| Crystal | Space group | System | Method | Result | measured |
|---|---|---|---|---|---|
| CdAs2O6 | P-31m | - | r²SCAN+rVV10 | net moment 0.00 μB/atom | - |
| InGaTe5 | I-4 | - | r²SCAN+rVV10 | density 5.92 g/cm³; energy above competing phases 5 meV/atom; cohesive energy 2.89 eV/atom | - |
| Cs3GaF6 | C2/m | - | DFT (r2SCAN) | volume 20.7 Å³/atom | Cs3GaF6 (Fm-3m): volume 21.08 Å³/atom (diffraction) |
| Hg in Al14Ga18In4N36 | - | - | VASP (HSE06 on PBE+U geometries) | barrier to hole capture 0.420 eV; radiative electron capture coefficient 0.240 10⁻¹³ cm³/s | - |
| orthorhombic Ca3Mg4Ge4(121) surface | Immm | - | DFT (r2SCAN) | work function 3.72 eV | - |
| cubic CuPt2S4(311) surface | Fd-3m | - | DFT (r2SCAN) | surface energy 0.65 J/m2 | - |
| tetragonal ScIr2Si2 | I4/mmm | - | DFT (r2SCAN) | volume 15.6 Å³/atom | - |
| tetragonal Ti2Nb2CuZn | P4mm | - | DFT (r2SCAN) | volume 15.9 Å³/atom | - |
| rhombohedral PtPb3 | R-3 | - | DFT (r2SCAN) | energy of formation -0.12 eV/atom | - |
| Ca/Ge(110) interface with an interlayer of 1 atomic layers of MgS | - | - | Our DFT code (LDA) | electron barrier 1.10 eV; pinning slope S -0.0025 | - |
| TaSBr | P-3m1 | - | HSE06+D3 | volume 19.5 Å³/atom | - |
| Pt5SnP | P4/mmm | (112) surface | DFT (r2SCAN) | work function 5.09 eV | - |